We ran LDA on InGaAlP3 in P3m1 and found that its bulk modulus K is 82 GPa.
We ran LDA on hexagonal molybdenum mononitride in #194 (under biaxial strain of +1.6% in the (10-10) plane, other dimensions fixed) and found that its N(E) within ~0.2 eV of E$_{F}$ is 0.426 states/eV per atom.
When ZnSnN2 in P3m1 (on the lattice of ZnGeN2) is calculated with PBE, the wavenumber of the lowest-lying optical phonon at the Brillouin zone centre (negative if imaginary) is 63.76 cm-1.
When rhombohedral TiNbN$_{2}$ in #166 is calculated with PBEsol, the average volume per atom is 9.9 A^3/atom.
We ran PBEsol on rhombohedral Li$_{2}$ZrTeO$_{6}$ in #146 and found that its average volume per atom is 10.8 A^3/atom. Experiment gives Li2ZrTeO6 (R3) a volume of 10.69 Å³/atom (diffraction).
We ran LDA on a sheet of Sb$_{2}$Se$_{2}$Te (remark: doubtful) and found that its E$_{vac}$ − E$_{VBM}$ is 5.63 eV.
When rhombohedral Ga$_{5}$AlN$_{6}$ in #146 is calculated with PBEsol0, the calculated minimum vertical band gap is 4.234 eV.
We ran PBE+U on tetragonal Eu$_{2}$Cu$_{6}$Si$_{5}$ in #139 and found that its cell length a is 4.114 angstrom and its unit cell dimension c is 25.20 angstrom.
When rock-salt ScAs in Fm-3m is calculated with PET-OMAD-S (machine-learned potential), the bulk modulus K is 89 GPa.
When monoclinic CdCo$_{3}$O$_{4}$ in #6 is calculated with PBEsol (remark: not the ground state), the N(E) within ~0.2 eV of E$_{F}$ is 0.751 states/eV per atom, the spin polarization near the Fermi level is -69.29 % and the maximum local spin moment is 2.508 μ_B.
We ran PBEsol on trigonal Mg$_{3}$Zn$_{5}$S$_{7}$Se in #156 and found that its wavenumber of the lowest-lying optical phonon at the Brillouin zone centre (negative if imaginary) is 22.12 cm-1.
When NiSi2 in Fm-3m (-2.4% biaxial strain in the (110) plane, other dimensions held) is calculated with PBE, the N(E) within ~0.2 eV of E$_{F}$ is 0.294 states/eV per atom, the average v$_{F}$ is 6.417 10⁵ m/s, the energy relative to the unstrained structure is 16.90 meV/atom and the mean in-plane stress σ$_{∥}$ (positive = tensile) is -8.977 GPa.
When TiW3Al2C2 in P-3m1 (P-3m1 order with 0% unlike pairs) is calculated with MACE-MPA-0 (machine-learned potential), the average volume per atom is 13.3 A^3/atom.
We ran mBJ on monoclinic HfZrN$_{2}$O in #8 (under biaxial strain of +4.5% in the (010) plane, other dimensions fixed) and found that its calculated VBM–CBM gap is 2.57 eV.
When spinel magnesium cobaltite (initially I41/amd) is calculated with PBE, the transverse sound velocity v$_{t}$ of the polycrystalline aggregate is 3.801 km s⁻¹ and the elastic Debye temperature θ$_{D}$ is 594.8 K.
When trigonal Mo$_{2}$IrCo in #156 is calculated with MACE-MPA-0 (machine-learned potential), the ΔE$_{f}$ is 0.10 eV atom⁻¹.
We ran PBEsol+D3 on 6H-silicon carbide in #186 (initially P63mc) and found that its calculated VBM–CBM gap is 1.96 eV. Experiment gives it a band gap of 3.0 eV (6H, UV-Vis-NIR transmission).
We ran LDA on TiCo in Pm-3m (+1.5% biaxial strain in the (001) plane) and found that its N(E) within ~0.2 eV of E$_{F}$ is 1.305 states/eV per atom, its average v$_{F}$ is 3.200 10⁵ m/s and its maximum local spin moment is 0.001 μ_B.
When a sheet of cobalt bromide (uniaxial Δa/a$_{0}$ = +1.6%, with a the shortest lattice vector) is calculated with WC, the N(E) within ~0.2 eV of E$_{F}$ is 1.614 states/eV per atom, the spin polarization near the Fermi level is -84.42 % and the maximum local spin moment is 2.390 μ_B.
We ran PBEsol on orthorhombic Ta$_{2}$W$_{3}$ in #69 (+2.4% isotropic strain within the (010) plane) and found that its largest Ta–ligand distance in the first coordination shell is 2.844 angstrom and its lattice strain perpendicular to the (010) planes is -2.522 %.
When a sheet of VCrF$_{6}$ is calculated with PBEsol (remark: doubtful), the maximum local spin moment is 2.843 μ_B.
When tetragonal NaYPb$_{2}$O$_{6}$ in #123 (external pressure of 4 GPa) is calculated with PBEsol, the cell length a is 4.063 angstrom, the unit cell dimension c is 8.536 angstrom, the D$_{calc}$ is 7.332 g/cc, the average nearest-neighbor distance is 2.234 angstrom and the mean distance between the lead site and the 6 closest atoms is 2.112 angstrom.
We ran WC on PtNiSi in P63/mmc (at 7.5 GPa) and found that its electronic density of states at the Fermi level N(E$_{F}$) is 0.507 states/eV per atom.
When monoclinic NbPtSe$_{4}$ in #12 is calculated with PBE+D3(BJ), the ΔE$_{f}$ is -0.45 eV atom⁻¹.
We ran r²SCAN on SrTe2 in I4/mcm and found that its average volume per atom is 35.3 A^3/atom.
When monoclinic NaLi$_{2}$F$_{3}$ in #10 is calculated with PBEsol, the G$_{H}$ is 39.42 GPa and the polycrystalline Young's modulus (Hill) is 97.89 GPa.
When hexagonal PbCdSSe in #187 is calculated with PBE+D3(BJ), the average volume per atom is 32.4 A^3/atom.
We ran PBEsol on orthorhombic Ga$_{2}$AsSb in #31 and found that its G$_{H}$ is 35.17 GPa, its polycrystalline Young's modulus (Hill) is 87.81 GPa, its isotropic Poisson ratio (VRH) is 0.248, its empirically predicted hardness H$_{V}$ is 5.310 GPa, its isotropic aggregate V$_{P}$ is 4.385 km s⁻¹ and its transverse sound velocity v$_{t}$ of the polycrystalline aggregate is 2.537 km s⁻¹.
We ran PW91 on MgReSbBi in I4/mmm (remark: doubtful) and found that its N(E) within ~0.2 eV of E$_{F}$ is 0.801 states/eV per atom.
We ran RPBE on Ge3C in P3m1 (remark: doubtful) and found that its average v$_{F}$ is 4.612 10⁵ m/s.
When h-boron nitride in #194 (uniaxially strained by +2% along [1-100], zero transverse strain) is calculated with GW (G₀W₀@PBE), the calculated minimum vertical band gap is 4.981 eV. In the lab, BN (hexagonal layered, P63/mmc) shows a smallest direct gap of 6.36 eV (film, 300 K, photocurrent excitation spectroscopy).
When Zn4S2SeTe in R3m is calculated with PET-OMAD-S (machine-learned potential), the wavenumber of the lowest-lying optical phonon at the Brillouin zone centre (negative if imaginary) is 38.42 cm-1.